{"compound": "manganese metatitanate-II", "system": "pressurized to 2 GPa", "method": "PBE+U", "maximum atom-resolved spin moment [Bohr magnetons]": 4.088, "observed": "MnTiO3 (R3c) at ambient pressure: ordered moment 3.9 μB (for Mn, 2 K, neutron diffraction)"}